Compound & Symmetry & Case & Theory & Result & observed \\
\hline
P$_{3}$STi$_{4}$ & No. 164 & - & DFT (r2SCAN) & energy above competing phases 45 meV/atom; states at Fermi level 0.41 per eV per atom & - \\
ScB2C2 & P4/mbm & - & DFT (r2SCAN) & computed band gap 0.00 eV & - \\
strontium hafnate & No. 62 & wavelength: 193, thickness: 2000, diameter: 80, bias: 5, gap: HSE06, bands: semilocal & AMSET (on r²SCAN's bands) & mobility of electrons in the photodiode 37.5 cm²/(V s); mobility of holes in the photodiode 3.2 cm²/(V s) & - \\
CsGaTe2 & C2/c & - & r²SCAN+rVV10 & volume 38.9 Å³/atom & volume = 38.40 Å³/atom (diffraction) \\
Cd$_{3}$Hg$_{4}$Mg & No. 139 & start: r²SCAN & G₀W₀@r²SCAN & lifetime of electrons at 2 eV by G0W0 13.2 fs; inelastic mean free path of electrons at 2 eV by G0W0 17.3 nm; lifetime of holes at 2 eV by G0W0 10.1 fs; inelastic mean free path of holes at 2 eV by G0W0 11.8 nm; inelastic mean free path of electrons at 5 eV by G0W0 3.4 nm & - \\
Se$_{4}$Y$_{5}$Zn(310) surface & No. 87 & - & DFT (r2SCAN) & work function 3.00 eV & - \\
S$_{5}$Sb$_{4}$Te & No. 31 & - & r²SCAN+D4 & computed least direct gap 1.37 eV & - \\
alumina & No. 8 & - & hybrid DFT (HSE06) & electronic permittivity 2.81; lowest optical vibration at Γ 48 cm⁻¹; highest vibration at Γ, with the longitudinal shift 998 cm⁻¹ & Al2O3 (amorphous): electronic permittivity = 3.2 \\
hafnium dichloride & No. 194 & - & r²SCAN+rVV10 & bulk modulus 43 GPa & - \\
IrZn$_{2}$ & No. 63 & - & r²SCAN+rVV10 & spin polarisation of the current, negative for the minority spin 0.00 %; root-mean-square Fermi velocity 8.39 10⁵ m/s; lowest plasma frequency of any direction 4.13 eV; resistivity times mean free path 15.4 10⁻¹⁶ Ω m²; resistivity times mean free path, along the best axis 9.3 10⁻¹⁶ Ω m²; resistivity times mean free path, along the worst axis 23.3 10⁻¹⁶ Ω m² & - \\
Bi$_{2}$GeSe$_{4}$(0001) surface & No. 166 & - & r²SCAN+D4 & ionization potential 5.89 eV & - \\
SnS & Pca21 & - & r²SCAN+rVV10 & formation energy -0.47 eV/atom & SnS (Pnma): formation enthalpy = -100 kJ/mol \\